First-principles data

Within HSE06, tetragonal MgHf2Au3 (space group P4/mmm) (remark: without LO-TO splitting) is found to have a highest optical phonon frequency at Γ of 222 1/cm.
tetragonal AgHg2AlSe4 (space group I-42m) was studied in SevenNet-l3i5 (machine-learned potential) (remark: without LO-TO splitting), where its highest optical phonon frequency at Γ equals 321 1/cm.
rhombohedral Ga3AlAs3Sb (space group R3m) was studied in PET-OMat-S (machine-learned potential) (remark: without LO-TO splitting), where its highest optical phonon frequency at Γ equals 325 1/cm.
cubic HfZrRe4 (space group F-43m) was studied in PBEsol (remark: without LO-TO splitting), where its highest optical phonon frequency at Γ equals 258 1/cm.
Within HSE06, orthorhombic iron monoaluminide (space group Cmcm) (remark: without LO-TO splitting) is found to have a highest optical phonon frequency at Γ of 378 1/cm.
monoclinic CdBiSbF8 (space group Cm) was studied in rVV10 (remark: without LO-TO splitting), where its highest optical phonon frequency at Γ equals 517 1/cm.
CdZn2S2Se (space group C222) was studied in HISS (remark: without LO-TO splitting), where its highest optical phonon frequency at Γ equals 330 1/cm.
Within rev-vdW-DF2, galena (PbS) (space group Fm-3m) (+1.5% shear strain between [110] and [001]) (remark: without LO-TO splitting) is found to have a highest optical phonon frequency at Γ of 59 1/cm. In experiments on unstrained PbS (Fm-3m), the highest zone-centre phonon is 65 cm⁻¹ (at 300 K).
Within HSE06, orthorhombic NaLiCu2Br4 (space group I222) (remark: without LO-TO splitting) is found to have a highest optical phonon frequency at Γ of 312 1/cm.
Within MACE-MPA-0+D3(BJ) (machine-learned potential), tetragonal gadolinium vanadate (space group P4/nbm) (remark: without LO-TO splitting) is found to have a highest optical phonon frequency at Γ of 784 1/cm. In experiments on GdVO4 (I41/a), the highest zone-centre phonon is 830 cm⁻¹ (Raman).
cubic magnesium telluride (space group F-43m) (uniaxial strain ∥ [001]: +2%, transverse dimensions constant) was studied in r2SCAN (remark: without LO-TO splitting), where its highest optical phonon frequency at Γ equals 232 1/cm. Experiment gives unstrained MgTe (phase not stated) a zone-centre TO phonon of 235 cm⁻¹ (300 K, Raman spectroscopy).
Within PBEsol, cubic Ta3NbCo4Ge4 (space group P-43m) (-0.5% [110] uniaxial strain) (remark: without LO-TO splitting) is found to have a highest optical phonon frequency at Γ of 320 1/cm.